First-principles data

LiScZr$_2$O$_6$ (R3) by DFT (PBEsol) (remark: without LO-TO splitting) => top optical phonon 738 cm-1
Co$_2$PdSi$_2$ (P3m1), on the lattice of Co2NiSi2 by BEEF-vdW => net moment 0.24 μB/atom
Sn$_2$CdBi$_2$ (I4/mmm) by hybrid DFT (HSE06) => volume 30.1 Å³/atom
silver gallium telluride (AgGaTe$_2$) (P-4m2) by DFT (r2SCAN) => median energy of the optical transitions 3.439 eV
Ca$_3$Zn$_3$Hg (Imm2) by hybrid DFT (HSE06) => theoretical band gap 0.00 eV
UPt$_4$Cd (F-43m) by DFT (PBEsol) (remark: not the ground state; without LO-TO splitting) => top optical phonon 261 cm-1
Sc$_3$CoGa$_3$Ge$_2$ (P-62m) by DFT (r2SCAN) => elastic constant C33 207.5 GPa, elastic constant C44 95.02 GPa, Poisson's ratio (Hill average) 0.211, longitudinal speed of sound in a polycrystal 5.860 km/s, transverse speed of sound in a polycrystal 3.546 km/s, elastic Debye temperature 456.9 K
ordered Cd$_{0.125}$Zn$_{0.875}$O (P3m1) by hybrid DFT (HSE06) => theoretical smallest direct gap 1.738 eV
Mg$_2$SnHg$_2$S$_5$ (R3m), at 4 GPa by WC => density of states within about 0.2 eV of the Fermi level 0.134 states/eV per atom
ordered CuZnS$_{0.5}$Se$_{1.5}$ (Cmmm) by DFT (r2SCAN) => theoretical band gap 0.00 eV
ordered Hf$_{0.5}$Zr$_{0.5}$SnS$_2$Se$_2$ (C2/m) by rev-vdW-DF2 => volume 23.9 Å³/atom
Nb2MnSe4 (C2/m), spins alternating (010) planes by DFT (PBEsol) => density of states within about 0.4 eV of the Fermi level 0.475 states/eV per atom, largest spin moment on one atom 3.678 μB, energy relative to the ferromagnetic start -23.26 meV per Mn atom
ordered Ta$_{0.5}$Nb$_{0.5}$Ni$_2$ (P-3m1) by hybrid DFT (HSE06) => density of states within about 0.4 eV of the Fermi level 0.857 states/eV per atom
CaCuFeGe$_2$ (I-4m2), +1.2% biaxial strain in the (001) plane by MN15-L (remark: not the ground state) => net moment 0.61 μB/atom
bismuth monosulfide (BiS) (P-3m1) by DFT-LDA (remark: doubtful) => density of states within about 0.4 eV of the Fermi level 0.154 states/eV per atom
Co$_3$Ni$_2$Cu (C2/m) by DFT (PBEsol) => density of states within about 0.2 eV of the Fermi level 1.001 states/eV per atom, spin polarisation near the Fermi level -67.67 %, largest spin moment on one atom 1.603 μB
Zr$_2$InGe (P4/mmm) by DFT (r2SCAN) => density of states within about 0.2 eV of the Fermi level 0.369 states/eV per atom, mean Fermi velocity 5.921 10⁵ m/s
Sr4CuAuAs2 (I4mm) by WC (remark: doubtful) => density of states within about 0.4 eV of the Fermi level 0.275 states/eV per atom
KH$_2$PO$_3$Se (Cm), +2.4% shear strain between [100] and [010] by DFT (PBEsol) => mean electron mass 0.43 m_e
Cr3Si-type Nb$_3$Si, -1.2% biaxial strain in the (111) plane by PET-OMat-S (machine-learned potential) => volume 16.6 Å³/atom; vs experiment: unstrained Nb3Si (Pm-3m): volume = 18.79 Å³/atom (diffraction)
YAu$_2$Al$_2$ (I4/mmm) by hybrid DFT (HSE06) => theoretical band gap 0.00 eV
Y$_7$In$_2$Se$_3$ (C2/m), +3% biaxial strain in the (001) plane by DFT (PBEsol) (remark: doubtful: the average over energy may be far from the value at the Fermi level itself, and can even change the other way) => density of states within about 0.4 eV of the Fermi level 0.854 states/eV per atom
ScZr5 (Cm), at 0.5 GPa by hybrid DFT (HSE06) => volume 23.5 Å³/atom
hexagonal gallium phosphide, +2.25% shear strain between [1-100] and [11-20] by DFT (PBEsol) (remark: doubtful) => mean electron mass 0.32 m_e; vs experiment: GaP (F-43m): electron mass = 0.25 m_e (n-type, cyclotron mass, B along [100], pulsed-field cyclotron resonance)